Li8PtO6 (R-3): theory against experiment

Lattice constant a: experiment: 5.415 Å (X-ray diffraction) | calculated: PBEsol 5.405 Å; HSE06 5.378 Å
Lattice constant c: experiment: 15.014 Å (X-ray diffraction) | calculated: HSE06 14.92 Å; PBEsol 14.93 Å